{"formula": "K1 O2 Sb1", "sg": "C2/c, No. 15", "xc": "DD-r²SCANH with spin-orbit coupling", "calculated energy gap [eV]": 3.9}
{"formula": "V4H7", "sg": "P-43m", "xc": "DFT-r2SCAN", "ΔHf [eV/atom]": -0.2}
{"formula": "Cr2 H6 Ti1", "sg": "I4/mmm, No. 139", "xc": "DFT-r2SCAN", "largest site-resolved magnetic moment [μ_B]": 2.53, "magnetization [T]": 1.12, "unsigned degree of spin polarisation at EF [%]": 10, "energy change from FM to the most stable non-FM ordering [meV per magnetic atom]": 60}
{"formula": "Ca1 Cd1 O2", "sg": "P6_3/mmc, No. 194", "xc": "r²SCANh", "calculated energy gap [eV]": 3.2, "lab value": "Cd0.5Ca0.5O (alloy, Fm-3m): optical gap = 2.83 eV"}
{"formula": "Ba2 Mn2 O5", "sg": "C2, No. 5", "xc": "DFT-r2SCAN", "total magnetic moment per atom [Bohr magnetons per atom]": 0.0}
{"formula": "In1 Na5 O4", "sg": "Pmmn, No. 59", "xc": "DD-r²SCANH with spin-orbit coupling", "calculated energy gap [eV]": 5.0}
{"formula": "NaVWO6", "sg": "P21/m", "xc": "DFT-r2SCAN", "mass density [g/cm3]": 5.01, "cohesion energy [eV/atom]": 5.83}
{"formula": "Ag1 F4 Fe1", "sg": "Cmcm, No. 63", "xc": "r²SCAN+U", "mass density [g/cm3]": 4.83}